Calculated properties

* SiAs4S8 in F-43m: r²SCAN+rVV10 ΔHf -0.23 eV per atom
* TiTa2Nb2 in I4/mmm: PBEsol ΔHf 0.04 eV per atom
* Lu2H3As3O9 in Pnma: r2SCAN ΔHf -1.75 eV per atom
* Ge2As2Se5 in P-3m1: optB86b-vdW ΔHf -0.17 eV per atom
* corkite (PbFe3(PO4)(SO4)(OH)6): r²SCAN+U ΔHf -1.62 eV per atom
* SrCu3Ga2 in Cmcm: r2SCAN ΔHf -0.26 eV per atom
* Sr2Fe2Ge2N in C2/m: r2SCAN ΔHf -0.54 eV per atom
* TiRh5 in Cmmm: r2SCAN ΔHf -0.44 eV per atom
* yttrium oxyselenide in P-3m1: r²SCAN+rVV10 ΔHf -3.47 eV per atom
* wurtzite MgSe in P63mc: HSE06+D3 ΔHf -1.41 eV per atom [lab value: MgSe (phase not stated): formation enthalpy -272.9 kJ/mol, or -1.414 eV/atom]
* OsAl in Pm-3m: r2SCAN ΔHf -0.44 eV per atom [lab value: formation enthalpy -77 kJ/mol (powder, direct synthesis calorimetry)]
* Pd4Te3Br4 in P-1: HSE06+D3 ΔHf -0.43 eV per atom
* CdZnSe2 in P-4m2: r²SCAN+rVV10 ΔHf -0.76 eV per atom
* NaCuO in I4/mmm: r2SCAN ΔHf -1.12 eV per atom
* Ruddlesden-Popper Sr3Cr2O7: r²SCAN+U ΔHf -2.73 eV per atom
* LiZr4Se8 in R-3m: r2SCAN ΔHf -1.58 eV per atom
* K3BiTe3 in P2_13: r²SCAN+rVV10 ΔHf -0.95 eV per atom
* AgMg2InSe4 in Pmn21: HSE06 ΔHf -0.98 eV per atom
* TiTaN3 in P2_1/c: HSE06 ΔHf -1.17 eV per atom
* PaSc3 in P-6m2: r2SCAN ΔHf 0.04 eV per atom
* KCuZrTe3 in Cmcm: r²SCAN+rVV10 ΔHf -0.95 eV per atom
* Zr2IrAl3 in P63/mmc: PBEsol ΔHf -0.75 eV per atom
* Sc2Ti2O7 in C2/m: HSE06 ΔHf -3.46 eV per atom
* LaCd3As3 in P6_3/mmc, spin polarisation off: r2SCAN ΔHf -0.69 eV per atom